simple cubic Sb; PET-OMAD-S (machine-learned potential); average volume per atom 28.7 Å3/atom [measured: volume = 31.55 Å³/atom (diffraction)]
tetragonal scheelite NaO4I, at 3 GPa; DFT-LDA; average volume per atom 12.0 Å3/atom [measured: NaO4I (I41/a) at ambient pressure: volume = 14.18 Å³/atom (diffraction)]